First-principles data

| formula | space group | system | theory | remark | result | measured |
|---|---|---|---|---|---|---|
| trigonal ordered In₀.₅Ga₀.₅P₀.₅As₀.₅ | #156 | - | GGA-PBEsol | - | average volume per atom 24.0 Å3/atom | - |
| AuCu3-type In₃Sc | - | - | MACE-MPA-0 (machine-learned potential) | - | average volume per atom 23.3 Å3/atom | volume = 22.18 Å³/atom (diffraction) |
| triclinic TiCoLi₂O₄ | #2 | - | GGA-PBE | - | formation enthalpy -2.10 eV/atom | - |
| orthorhombic Pb₂Sr₂O₃S | #42 | +1.6% (001) biaxial strain, out-of-plane dimension fixed | rev-vdW-DF2 | - | average nearest-neighbor distance ⟨dNN⟩ 2.474 Å; distance from sulfur to the closest atom in its first coordination shell 2.849 Å; longest S bond length in the first coordination shell 2.901 Å | - |
| cubic Si₃N₄ | - | (001) plane strained biaxially by -0.5% | CHGNet 0.3.0 (machine-learned potential) | - | strain energy 0.547 meV atom⁻¹; average in-plane stress (σxx + σyy)/2 (tensile > 0) -2.134 GPa | - |
| monoclinic ordered Ga₀.₂₅Al₀.₇₅N | #6 | under uniaxial strain of -1% in the [100] direction | GGA-PBE | - | computed energy band gap 3.39 eV | Ga0.25Al0.75N (alloy, wurtzite, P63mc): band gap = 5.25 eV (film, 300 K, deep-UV photoluminescence) |
| trigonal ordered Cd₀.₅Zn₀.₅S | #156 | - | PET-OMAD-S (machine-learned potential) | - | average volume per atom 21.9 Å3/atom | - |
| MgZn2N2 | P-3m1 | - | GGA-PBE | - | elastic constant C33 163.6 GPa; elastic constant C44 64.95 GPa; isotropic Poisson ratio (VRH) 0.309; polycrystalline longitudinal sound velocity 6.085 km s⁻¹; speed of sound (shear waves, polycrystal) 3.198 km s⁻¹; Debye temperature from elastic constants 474.8 K | - |
| cubic AlMo₂Ti | #225 | - | GGA-PBEsol | - | density of states within about 0.2 eV of the Fermi energy 1.498 states/eV per atom; average Fermi velocity 2.999 10⁵ m/s | - |
| monoclinic Nb₂HfC₃ | #12 | C2/m site ordering, fraction of unlike pairs = 44% | LDA | - | density of states within about 0.4 eV of the Fermi energy 0.325 states/eV per atom | - |
| alpha-WP₂ | - | (100) plane strained biaxially by +2% | PET-OMat-S (machine-learned potential) | - | strain energy 12.38 meV atom⁻¹; average in-plane stress (σxx + σyy)/2 (tensile > 0) 6.489 GPa | - |
| ReSTe | - | 2D sheet, constrained to the WSTe lattice | r²SCAN | - | density of states within about 0.2 eV of the Fermi energy 1.107 states/eV per atom | - |
| HfZrN2 | P4/mmm | - | GGA-PBE | - | density of states within about 0.4 eV of the Fermi energy 0.311 states/eV per atom | - |
| Hf2TiN3 | P-3m1 | -1.5% biaxial strain in the (0001) plane | WC | - | computed energy band gap 0.00 eV | - |
| ilmenite TiMgO₃ | - | - | rigid-ion Morse (force field) | - | shear modulus (VRH average) 79.01 GPa; modulus of elasticity (Hill average) 204.4 GPa; elastic constant C11 324.2 GPa; elastic constant C12 127.9 GPa; elastic constant C13 81.72 GPa; elastic constant C33 268.0 GPa | - |
| tetragonal Ni₂FeMn | #119 | (001) plane strained biaxially by +3.6% | GGA-PBE | not the ground state | computed energy band gap 0.00 eV | - |